Computed values

Experiment gives NaSc(SeO3)2 (Pnma) a = 12.807, b = 5.465, c = 8.141 Å (298 K, diffraction, on the paper's own axes). According to DFT (PBEsol), NaSc(SeO3)2 (space group Pnma) has an a of 12.701 Å, a lattice parameter b of 5.508 Å and a lattice parameter c of 8.165 Å. In the lab, SnS (Pnma) shows a = 11.4, b = 4.091, c = 4.21 Å (diffraction, on the paper's own axes). According to hybrid DFT (HSE06), alpha-SnS (space group Pnma) has an a of 11.370 Å, a lattice parameter b of 3.981 Å and a lattice parameter c of 4.442 Å.